We ran DFT-r2SCAN on wadeite-type K2HfSi3O9 and found that its heat of formation is -3.09 eV/atom.
We ran DFT-r2SCAN on Th3AlC3 (space group P4/mmm) and found that its heat of formation is -0.45 eV/atom.
We ran DFT-HSE06 on Ag2CdGeSe4 (space group Pc) and found that its heat of formation is -0.42 eV/atom.
We ran DFT-r2SCAN on hexagonal Sc2ReOs3 (space group P63/mmc, #194) and found that its heat of formation is -0.42 eV/atom.
When hexagonal LaRhPt3B (space group P6/mmm, #191) is calculated with DFT-r2SCAN, the heat of formation is -0.75 eV/atom.
When rhombohedral Bi6NbO12 (space group R-3, #148) is calculated with DFT-r2SCAN, the heat of formation is -1.54 eV/atom.
When SrZnGe2 (space group Cmcm) is calculated with DFT-r2SCAN, the heat of formation is -0.46 eV/atom.
In experiments on TiC (Fm-3m), the formation enthalpy is -184.1 kJ/mol, or -0.954 eV/atom (298.15 K, oxygen bomb calorimetry). We ran DFT-r2SCAN on rocksalt titanium carbide and found that its heat of formation is -0.98 eV/atom.
When monoclinic SrLaZnRuO6 (space group Pc, #7) is calculated with DFT-r2SCAN, the heat of formation is -2.40 eV/atom.
When tetragonal Ni9Si2Sb (space group P4/mmm, #123) is calculated with DFT-r2SCAN, the heat of formation is -0.31 eV/atom.
We ran DFT-r2SCAN on Zr3Pd4Bi4 (space group I-42m) and found that its heat of formation is -0.60 eV/atom.
In experiments on CuI (F-43m), the formation enthalpy is -0.351 eV/atom (marshite, 298 K). We ran r2SCANh on marshite (copper(I) iodide) and found that its heat of formation is -0.30 eV/atom.
We ran DFT-HSE06 on pyrochlore scandium disilicate and found that its heat of formation is -3.24 eV/atom.
We ran DFT-r2SCAN on Ca2Au3Ga6 (space group P-62m) and found that its heat of formation is -0.53 eV/atom.
We ran r2SCAN+rVV10 on triclinic Sb8Se3S9 (space group P-1, #2) and found that its heat of formation is -0.31 eV/atom.
When triclinic Cs2Al2O(PO4)2 (space group P-1, #2) is calculated with DFT-r2SCAN, the heat of formation is -2.79 eV/atom.
When rhombohedral Fe6CoGe (space group R-3m, #166) is calculated with DFT-r2SCAN, the heat of formation is -0.08 eV/atom.
When tetragonal AgCd2AlTe4 (space group I-42m, #121) is calculated with DFT-r2SCAN, the heat of formation is -0.50 eV/atom.
In the lab, LiZnN (F-43m) shows a formation enthalpy of -137 kJ/mol (powder, high-temperature oxide melt drop solution calorimetry). We ran DFT-r2SCAN on Nowotny–Juza lithium zinc nitride and found that its heat of formation is -0.39 eV/atom.
When Mn2FeSn3 (space group Cmmm) is calculated with DFT-r2SCAN, the heat of formation is -0.02 eV/atom.
We ran DFT-r2SCAN on rhombohedral Mn2AlCr3S8 (space group R-3m, #166) and found that its heat of formation is -1.15 eV/atom.
We ran DFT-r2SCAN on tetragonal Lu2Ru (space group I4/mcm, #140) and found that its heat of formation is -0.41 eV/atom.
In experiments on PdSn4 (Ccce), the formation enthalpy is -135 kJ/mol. We ran DFT-PBEsol on PdSn4 (space group Ccce) and found that its heat of formation is -0.28 eV/atom.
We ran r2SCAN+rVV10 on triclinic Ag3TeS (space group P-1, #2) and found that its heat of formation is -0.03 eV/atom.
We ran r2SCAN+rVV10 on rhombohedral Li4BaAs2 (space group R-3m, #166) and found that its heat of formation is -0.99 eV/atom.
When tetragonal Ta2CrB2 (space group P4/mbm, #127) is calculated with DFT-r2SCAN, the heat of formation is -0.73 eV/atom.
We ran DFT-r2SCAN on monoclinic TiTa5C3 (space group C2/m, #12) and found that its heat of formation is -0.60 eV/atom.
When orthorhombic Cd2OS (space group Pna21, #33) is calculated with r2SCAN+U, the heat of formation is -1.02 eV/atom.
When Ba2CoReO6 (space group Fm-3m) is calculated with r2SCANh, the heat of formation is -2.38 eV/atom.
When Mg2NF (space group I41/amd) is calculated with DFT-r2SCAN, the heat of formation is -2.02 eV/atom.
We ran DFT-r2SCAN on cubic KIrO3 (space group Pm-3m, #221) and found that its heat of formation is -1.05 eV/atom.
When triclinic CaPO3F·2H2O (space group P-1, #2) is calculated with HSE06+D3, the heat of formation is -2.06 eV/atom.